DFT results

compound & space group & case & theory & remark & result & measured \\
\hline
K2NiF4-type Ca2SiO4 & I4/mmm, No. 139 & Ti dopant on a Si site, substituted fraction x = 1/5 & DFT (LDA) & - & computed max. energy gap near EF 3.212 eV; computed occupied-unoccupied gap 3.212 eV & - \\
chalcopyrite CuGaSe2 & - & Tl dopant on a Ga site, with 6.25% thallium & DFT (r2SCAN) & - & computed max. energy gap near EF 0.410 eV; computed occupied-unoccupied gap 0.410 eV & undoped CuGaSe2 (chalcopyrite, I-42d): band gap 1.71 eV \\
Mn2RuC6N6 & P-31m, No. 162 & neutral vacant N site, 30-atom simulation cell & evGW0@r2SCAN & doubtful & computed max. energy gap near EF 3.204 eV; computed occupied-unoccupied gap 3.204 eV & - \\
In6GaP4As3 & Cm, No. 8 & Ge dopant on an As site (next to 4 In), substituted fraction x = 1/9 & hybrid DFT (HSE06) & - & computed max. energy gap near EF 0.282 eV; computed occupied-unoccupied gap 0.000 eV & - \\
HfGe2SiO8 & Pm, No. 6 & neutral vacant Ge site (site 1 of 2), 48-atom simulation cell & DFT (r2SCAN) & - & computed max. energy gap near EF 2.463 eV; computed occupied-unoccupied gap 0.000 eV & - \\
Cs2SbSnH & P-1, No. 2 & neutral vacant Cs site (15-fold site), 30-atom simulation cell & hybrid DFT (HSE06) & - & computed max. energy gap near EF 0.783 eV; computed occupied-unoccupied gap 0.000 eV & - \\
Cs2NaInH6 & Fm-3m & Sr substituting for Cs, 1 in 8 & vdW-DF2 & - & computed max. energy gap near EF 1.429 eV; computed occupied-unoccupied gap 0.000 eV & - \\
stannite Cu2ZnGeS4 & I-42m, No. 121 & Mo dopant on a Cu site, substituted fraction x = 1/10 & hybrid DFT (HSE06) & doubtful & computed max. energy gap near EF 0.652 eV & undoped Cu2ZnGeS4 (stannite, I-42m): band gap 2.25 eV (300 K, direct) \\
Sr2ZnNSb & P21/m, No. 11 & - & r2SCAN+D3(BJ) & - & computed max. energy gap near EF 0.707 eV; computed occupied-unoccupied gap 0.707 eV & - \\
Ge3SiC4 & P-6m2, No. 187 & neutral Si on the Ge site (site 2 of 2), 32-atom simulation cell & HSE06+D3(BJ) & - & computed max. energy gap near EF 2.274 eV; computed occupied-unoccupied gap 2.274 eV & - \\
Mn2Cr3FeO8 & R-3m, No. 166 & - & HISS & - & computed max. energy gap near EF 3.414 eV; computed occupied-unoccupied gap 3.414 eV; largest local spin magnetic moment μ_spin 4.222 μ_B & - \\
vacancy-ordered double perovskite Cs2TeBr6 & Fm-3m, No. 225 & - & TASK & - & computed max. energy gap near EF 2.799 eV; computed occupied-unoccupied gap 2.799 eV & optical gap 1.9 eV (powder, absorption edge) \\
PdPbF6 & R-3m, No. 166 & Ni dopant on a Pd site, substituted fraction x = 1/4 & r2SCAN50 & - & computed max. energy gap near EF 6.007 eV; computed occupied-unoccupied gap 6.007 eV & - \\
FrNa2SbS4 & I-42m, No. 121 & neutral vacant Sb site, 32-atom simulation cell & hybrid DFT (HSE06) & - & computed max. energy gap near EF 1.268 eV; computed occupied-unoccupied gap 0.000 eV; total spin magnetic moment of the cell 1 μ_B; largest local spin magnetic moment μ_spin 0.142 μ_B & - \\
Tl3TaS3Se & R3m, No. 160 & - & HSEsol & - & computed max. energy gap near EF 2.835 eV; computed occupied-unoccupied gap 2.835 eV & - \\
Ba2YOsO6 & Fm-3m, No. 225 & - & mBEEF & not the ground state & computed max. energy gap near EF 0.515 eV; computed occupied-unoccupied gap 0.515 eV & - \\
ZrS3 & P21/m, No. 11 & Ag dopant on a Zr site, with 12.5% silver & HSE06+D3(BJ) & doubtful & computed max. energy gap near EF 0.556 eV & undoped ZrS3 (monoclinic, P21/m): optical gap 2.17 eV (single crystal, optical transmission) \\
InGa3TeS3 & P3m1, No. 156 & Pb dopant on a Ga site (site 1 of 3), substituted fraction x = 1/12 & HSE06+D3(BJ) & - & computed max. energy gap near EF 0.600 eV; computed occupied-unoccupied gap 0.000 eV & - \\
GeSb2Te4 & R3m, No. 160 & Ti dopant on a Sb site (site 1 of 2), substituted fraction x = 1/8 & r2SCANh & doubtful: the moment doesn't fit the electron count, so bands are partly filled on this k-mesh & computed max. energy gap near EF 0.287 eV; computed occupied-unoccupied gap 0.000 eV; total spin magnetic moment of the cell 1.5 μ_B; largest local spin magnetic moment μ_spin 1.109 μ_B & - \\
SnB2TiO6 & R-3, No. 148 & - & hybrid DFT (HSE06) & - & computed max. energy gap near EF 3.169 eV; computed occupied-unoccupied gap 3.169 eV & - \\
Al2PSb & I-42d & - & hybrid DFT (HSE06) & - & computed max. energy gap near EF 1.808 eV; computed occupied-unoccupied gap 1.808 eV & - \\
Cs4AuBr3 & Cmmm, No. 65 & Se dopant on a Br site (site 1 of 2), substituted fraction x = 1/12 & LC-ωPBE & doubtful: the run may have ended in a false, metastable or unconverged electronic or spin state & computed max. energy gap near EF 4.476 eV; computed occupied-unoccupied gap 0.000 eV; largest local spin magnetic moment μ_spin 0.895 μ_B & - \\
Hg4S3Se & P3m1, No. 156 & neutral vacant S site (site 1 of 6), 48-atom simulation cell & hybrid DFT (HSE06) & - & computed max. energy gap near EF 0.557 eV; computed occupied-unoccupied gap 0.557 eV & - \\
rhombohedral Bi2Se3 & R-3m, No. 166 & Sc dopant on a Bi site, with 25% scandium & DD-r2SCANH+SOC & - & computed max. energy gap near EF 0.480 eV; computed occupied-unoccupied gap 0.480 eV & undoped Bi2Se3 (tetradymite, R-3m): band gap 0.27 eV (298 K) \\
chalcopyrite AgGaTe2 & - & - & SOGGA11-X & - & computed max. energy gap near EF 2.689 eV; computed occupied-unoccupied gap 2.689 eV & band gap 1.32 eV \\
BaAg2SiSTe3 & P1, No. 1 & O dopant on a S site, substituted fraction x = 1/4 & HSEsol & - & computed max. energy gap near EF 1.420 eV; computed occupied-unoccupied gap 1.420 eV & - \\
RaGa2Br6 & - & neutral vacant Ra site in a sheet, 36-atom simulation cell & DFT (PBEsol) & - & computed max. energy gap near EF 2.893 eV; computed occupied-unoccupied gap 0.042 eV & - \\
CaNiO3 & R-3c, No. 167 & Na dopant on a Ca site, substituted fraction x = 1/8 & hybrid DFT (HSE06) & - & computed max. energy gap near EF 0.316 eV; computed occupied-unoccupied gap 0.000 eV & - \\
PtS & P42/m & Si substituting for S, 6.25% Si & TASK & - & computed max. energy gap near EF 0.378 eV; computed occupied-unoccupied gap 0.378 eV & undoped PtS (P42/mmc): optical gap 0.8 eV (298 K) \\
Al2O3 & Cm & neutral O vacancy (2-fold site), 30-atom cell & evGW0@r2SCAN & - & computed max. energy gap near EF 6.646 eV; computed occupied-unoccupied gap 6.646 eV & undoped Al2O3 (R-3c): band gap 9.0 eV \\
GeS2 & I-42d, No. 122 & - & PBE0-1/3 & - & computed max. energy gap near EF 5.167 eV; computed occupied-unoccupied gap 5.167 eV & GeS2 (phase not stated): band gap 3.4 eV \\
Ga2AlN3 & P-4m2, No. 115 & neutral vacant N site (site 1 of 3), 48-atom simulation cell & DFT (r2SCAN) & doubtful & computed max. energy gap near EF 1.885 eV & Ga2AlN3 (alloy, P63mc): band gap 4.09 eV (film, photoluminescence peak) \\